{"compound": "perovskite KMgF3", "space_group": "Pm-3m, #221", "experimental value": "volume = 12.67 Å³/atom (diffraction)", "method": "PBE0", "cell volume per atom [Å^3/atom]": 12.8}
{"compound": "MoBr3", "space_group": "Pmmn, #59", "method": "r2SCAN0", "remark": "in its own antiferromagnetic order", "net magnetic moment μ [Bohr magnetons per atom]": 0.00}